Calculated properties

[DFT (PBE)] Pt₂EuK₂ [P3̄m1]: formation enthalpy = -0.29 eV atom⁻¹
[HSE06+D3] BeTl₂Se₂ [Ibam]: computed smallest direct band-gap energy E_g,dir = 1.41 eV, theoretical density = 7.64 g cm⁻³, ΔE vs. competing phases = 83 meV/atom
[r2SCAN+rVV10] delta-niobium mononitride: volume = 10.7 Å^3/atom; vs experiment: volume = 10.50 Å³/atom (diffraction)
[r2SCAN meta-GGA] GaIrHo [Pnma] (remark: 4f moments left out): magnetic moment = 0.00 μ_B/atom
[r2SCAN meta-GGA] Zn₅MgN₄ [C2]: magnetic moment = 0.00 μ_B/atom
[r2SCAN meta-GGA] PtBa [Pm3̄m]: magnetic moment = 0.00 μ_B/atom
[PBEsol (on a learned potential's structures, which DFT didn't relax again where its forces were small, with any size correction from that potential's own relaxations)] Lu₂CaO₄ [Fd3̄m], ion: Ca, by: vacancy, directions: 3: 3D percolation barrier for vacancy-mediated Ca migration = 0.41 eV
[r2SCAN meta-GGA] PtPd₂Ru₂ [P3̄m1]: theoretical density = 14.04 g cm⁻³, atomisation energy per atom = 5.28 eV atom⁻¹, Fermi-level density of states = 1.362 per eV per atom
[an optimally tuned hybrid (PBE-based, with a spin-orbit correction)] Sr2Ca(BO3)2 [C2/m]: computed energy difference ΔE_g between the smallest direct and fundamental band gaps using the optimally tuned (OT) hybrid = 0.00 eV
[r2SCAN-D4] beryllium zeolitic imidazolate framework with chlorine in the 2-position and hydrogen in the 4,5-positions: bulk modulus = 15.3 GPa
[r2SCAN+rVV10] SrNaAs [P6̄2m]: formation enthalpy = -1.07 eV atom⁻¹
[r2SCAN meta-GGA] LaTi3SnBi3 [Fmmm]: theoretical density = 8.77 g cm⁻³, ΔE vs. competing phases = 44 meV/atom, atomisation energy per atom = 4.03 eV atom⁻¹, Fermi-level density of states = 0.53 per eV per atom